HSE06 predicts that AlYZn2 in Fm-3m has a V/N of 18.4 Å^3/atom. PBEsol gives ScNiBi<sub>2</sub> in P4/nmm a V/N of 21.6 Å^3/atom. HSE06 gives InVO<sub>4</sub>-III (at p = 5 GPa) a V/N of 12.9 Å^3/atom. In experiments on InVO4 (Cmcm) at ambient pressure, the volume is 13.53 Å³/atom (diffraction). MACE-MPA-0 (machine-learned potential) predicts that Fe<sub>4</sub>PtPd<sub>2</sub>Ni<sub>3</sub> in P4mm has a V/N of 13.0 Å^3/atom. r2SCAN gives AuCuBr6 in P-3 a V/N of 27.1 Å^3/atom. r2SCAN predicts that In<sub>4</sub>Al<sub>2</sub>N<sub>3</sub>Sb<sub>3</sub> in P3m1 has a V/N of 21.1 Å^3/atom. r2SCAN+rVV10 gives NiOF3 in C2/m (-1.6% uniaxial strain along [010]) a V/N of 12.0 Å^3/atom. SevenNet-0 (machine-learned potential) gives Nb2AsP in Cm (-1.5% uniaxial strain along [001]) a V/N of 17.1 Å^3/atom. PBEsol predicts that MgSiO3 in Pbca has a V/N of 10.5 Å^3/atom. Experimentally, it has a volume of 10.41 Å³/atom (diffraction). PBEsol predicts that ordered SnCdS<sub>1.5</sub>Se<sub>0.5</sub> in P4/mmm has a V/N of 22.3 Å^3/atom. vdW-DF gives In<sub>2</sub>Ti<sub>2</sub>O<sub>7</sub> in C2/m (ε<sub>biax</sub> = +2% in the (001) plane) a V/N of 14.9 Å^3/atom. MACE-MPA-0 (machine-learned potential) gives Ge<sub>4</sub>Si<sub>5</sub>C<sub>3</sub> in P3m1 (ε<sub>biax</sub> = +1.6% in the (0001) plane) a V/N of 16.2 Å^3/atom. r2SCAN gives Ga<sub>2</sub>Al<sub>2</sub>NP<sub>3</sub> in P3m1 a V/N of 17.7 Å^3/atom. PBEsol predicts that Ir3B2 in Imma (-1.5% uniaxial strain along [001]) has a V/N of 11.5 Å^3/atom. r2SCAN predicts that Cd2SnSiAs2Sb2 in P1 has a V/N of 29.3 Å^3/atom. r2SCAN predicts that AgSe in I4/m (-1.2% uniaxial strain along [001]) has a V/N of 24.8 Å^3/atom.